hexagonal MoCoSi (space group P-62m), 3 GPa; PET-MAD-S 1.6 (machine-learned potential); atomic volume 12.5 Å3/atom
2H-gallium antimonide, -1.5% [0001] uniaxial strain; DFT-PBE; mean transverse strain ε_trans 0.309 %
rhombohedral Al5PtNi (space group R3m); DFT-PBEsol; atomic volume 14.7 Å3/atom
orthorhombic MnHg4B2O6 (space group Pnnm); PBE+U; net magnetization 0.38 Bohr magnetons per atom
trigonal Al3ScO6 (space group P-3m1), 4 GPa; DFT-PBE; volumetric strain -1.891 %
CdZn3S2Te2 (space group Cmm2), +1% biaxial strain in the (010) plane; PET-MAD-S 1.6 (machine-learned potential); strain energy 1.623 meV atom⁻¹; average in-plane stress (tensile positive) 0.998 GPa
C15 Ru2Th, biaxial ε_∥ = +2%, (001) plane; DFT-r2SCAN; atomic volume 18.6 Å3/atom [experiment: unstrained Ru2Th (Fd-3m): volume = 18.67 Å³/atom (diffraction)]
Zr5HfCN5 (space group P3m1), +3% uniaxial strain along [1-100], other dimensions held; DFT-PBEsol; average nearest-neighbor distance 2.287 Å; shortest center-to-vertex distance in the Hf coordination polyhedron 2.275 Å; longest Hf bond length in the first coordination shell 2.348 Å
rhombohedral In4P2NSb (space group R3m), biaxial ε_∥ = +0.5%, (0001) plane; DFT-r2SCAN; atomic volume 25.3 Å3/atom
monoclinic Hf2In2O7 (space group C2/m); PBE0@PBE; theoretical E_g^dir 4.890 eV
MnFe2Al (space group I4/mmm), -1% biaxial strain in the (100) plane; DFT-PBEsol; net magnetization 0.00 Bohr magnetons per atom [experiment: unstrained MnFe2Al (L2_1, Fm-3m): saturation moment per atom = 0.395 μB]
tetragonal ordered Hf0.5Zr0.5O2 (space group P-4m2), +1% [001] uniaxial strain; DFT-PBEsol (remark: doubtful); harmonic mean of the directional hole effective masses 1.220 m_e